Computed values

stannite Cu2CdSnS4 (space group I-42m), -1% uniaxial strain along [110] / HSE06 hybrid DFT / calculated Eg (direct) 1.261 eV / energy relative to the unstrained structure 0.567 meV per atom / uniaxial stress (+ tensile, − compressive) -0.788 GPa [expt.: unstrained Cu2CdSnS4 (tetragonal, I-42m): band gap 1.4 eV]
Hg2Cd2STe3 (space group #156), biaxially strained by -0.5% in the (0001) plane / HSE06 hybrid DFT / calculated Eg (direct) 0.215 eV / energy relative to the unstrained structure 0.384 meV per atom / direction-averaged in-plane stress σip (positive for tension) -0.378 GPa
C18H14O2S2 (space group P-1) / r2SCAN+D3(BJ) / calculated Eg (direct) 1.194 eV
α-Zn3P2 (space group #137), ε_[001] = +2.4%, uniaxial / mBJ / calculated Eg (direct) 1.327 eV [expt.: unstrained Zn3P2 (tetragonal, P42/nmc): band gap 1.5 eV (direct)]
InLaGeN2O2 (space group #156), at the lattice parameters of LaYGeN2O2 / HSE06 hybrid DFT / calculated Eg (direct) 2.028 eV
Ag2AlGaSe4 (space group I-4) / HSE06@PBE / calculated Eg (direct) 1.779 eV
Pb4GeS5 (space group #79) / HSE06 hybrid DFT / calculated Eg (direct) 1.068 eV
Cs2NbO3F (space group I4mm) / HSE06 hybrid DFT / calculated Eg (direct) 3.825 eV / hole effective mass mh* harmonically averaged over directions 1.584 m0
C8H4N2O2 (space group #14) / HSE06+D3 / calculated Eg (direct) 4.162 eV / hole effective mass mh* harmonically averaged over directions 2.669 m0
NaNCO (space group #160), biaxially strained by -2.4% in the (0001) plane / GW (G0W0@PBE) / calculated Eg (direct) 7.863 eV
Hg2Cd2MgTe5 (space group #44), ε_biax = +4.5% in the (001) plane, all other strains zero / SCAN+rVV10 / calculated Eg (direct) 0.152 eV
ordered GaP0.25As0.75 (space group #38) / B3PW91 / calculated Eg (direct) 1.840 eV [expt.: GaP0.25As0.75 (alloy, F-43m): band gap 1.72 eV (film, photoluminescence)]